Q: What does DFT-r2SCAN give for orthorhombic RhIr<sub>5</sub>Ga<sub>6</sub> [Cmmm, orthorhombic]?
A: The calculated electronic band gap is 0.00 eV.

Task: estimate the DFT-HSE06 result for Cs2ReCl6 [Fm-3m].
Answer: calculated electronic band gap 2.96 eV

Q: What does DFT-HSE06 give for KFePdO4 [P2/m]?
A: The calculated electronic band gap is 2.51 eV.

Q: What does DFT-HSE06 give for rhombohedral Rb<sub>2</sub>U<sub>3</sub>TcO<sub>12</sub> [R-3m, rhombohedral]?
A: The calculated electronic band gap is 2.51 eV.

Task: estimate the DFT-HSE06 result for PbHgS2 [R-3m].
Answer: calculated electronic band gap 2.11 eV

Task: estimate the r2SCAN+rVV10 result for Cs3AcU2S9 [P-3m1].
Answer: calculated electronic band gap 0.76 eV

Q: What does DFT-HSE06 give for delta-AlO(OH) [Pmn2<sub>1</sub>, orthorhombic]?
A: The calculated electronic band gap is 7.86 eV.

Task: estimate the DFT-HSE06 result for tetragonal RbLiCdSe<sub>2</sub> [I-4m2, tetragonal].
Answer: calculated electronic band gap 2.47 eV

Task: estimate the DFT-HSE06 result for trigonal NiTcI<sub>6</sub> [P-31m, trigonal].
Answer: calculated electronic band gap 1.58 eV

Q: What does DFT-HSE06 give for tetragonal CuAmOSe [P4/nmm, tetragonal]?
A: The calculated electronic band gap is 0.99 eV.

Q: What does r2SCAN+rVV10 give for monoclinic C<sub>7</sub>H<sub>8</sub>N<sub>2</sub>O [C2/c, monoclinic]?
A: The calculated electronic band gap is 3.27 eV.

Q: What does DFT-HSE06 give for trigonal Ba<sub>3</sub>Mn<sub>2</sub>ScO<sub>9</sub> [P-3m1, trigonal]?
A: The calculated electronic band gap is 0.00 eV.

Q: What does DFT-HSE06 give for BiHOSm2 [I-4m2] (remark: 4f levels left out)?
A: The calculated electronic band gap is 0.00 eV.

Task: estimate the DFT-HSE06 result for monoclinic PdSiSeS<sub>2</sub> [C2/m, monoclinic].
Answer: calculated electronic band gap 2.22 eV

Task: estimate the GW (G0W0 from r2SCAN) result for monoclinic SiAs [C2/m].
Answer: calculated electronic band gap 1.76 eV
When it is measured, the band gap is 1.45 eV (powder, diffuse reflectance).

Q: What does DFT-HSE06 give for hexagonal NaSrBi [P-62m, hexagonal]?
A: The calculated electronic band gap is 0.79 eV.

Task: estimate the DFT-HSE06 result for trigonal CaAlAtO<sub>6</sub> [P-31c, trigonal].
Answer: calculated electronic band gap 3.02 eV

Q: What does DFT-HSE06 give for monoclinic CuZnGe<sub>2</sub>O<sub>6</sub> [C2/c, monoclinic]?
A: The calculated electronic band gap is 3.67 eV.

Q: What does DFT-r2SCAN give for hexagonal SrLa<sub>2</sub>Ga<sub>6</sub> [P6/mmm, hexagonal]?
A: The calculated electronic band gap is 0.00 eV.

Q: What does DFT-r2SCAN give for tetragonal Sr<sub>4</sub>Ir [I4<sub>1</sub>/amd, tetragonal]?
A: The calculated electronic band gap is 0.00 eV.

Q: What does DFT-HSE06 give for monoclinic BaAgInTe<sub>3</sub> [P2<sub>1</sub>/m, monoclinic]?
A: The calculated electronic band gap is 1.02 eV.

Task: estimate the DFT-r2SCAN result for hexagonal InTa<sub>4</sub>S<sub>8</sub> [P6<sub>3</sub>/mmc, hexagonal].
Answer: calculated electronic band gap 0.00 eV

Q: What does DFT-HSE06 give for monoclinic Na<sub>2</sub>Cu<sub>2</sub>HfSe<sub>4</sub> [C2/m, monoclinic]?
A: The calculated electronic band gap is 0.62 eV.

Task: estimate the DFT-HSE06 result for Ru2I5Br [Amm2].
Answer: calculated electronic band gap 0.78 eV

Task: estimate the DFT-HSE06 result for tetragonal Ba<sub>3</sub>Br<sub>2</sub>F<sub>4</sub> [I4/mmm, tetragonal].
Answer: calculated electronic band gap 6.24 eV

Task: estimate the DFT-HSE06 result for triclinic PdC<sub>10</sub>N<sub>2</sub>H<sub>8</sub>Br<sub>2</sub>Cl<sub>2</sub> [P-1, triclinic].
Answer: calculated electronic band gap 4.13 eV

Task: estimate the DFT-HSE06 result for triclinic RbCuInBr<sub>6</sub> [P1, triclinic].
Answer: calculated electronic band gap 2.05 eV

Task: estimate the DFT-HSE06 result for GdP5 [P21/m].
Answer: calculated electronic band gap 0.62 eV

Q: What does DFT-HSE06 give for LiAmVF6 [P-31c]?
A: The calculated electronic band gap is 0.64 eV.

Q: What does DFT-HSE06 give for CaCrO4·H2O [Pbca]?
A: The calculated electronic band gap is 4.34 eV.

Task: estimate the DFT-HSE06 result for Ni7(PO4)6 [P-1].
Answer: calculated electronic band gap 0.00 eV

Q: What does DFT-r2SCAN give for tetragonal BaRu<sub>2</sub>BP [I4mm, tetragonal]?
A: The calculated electronic band gap is 0.00 eV.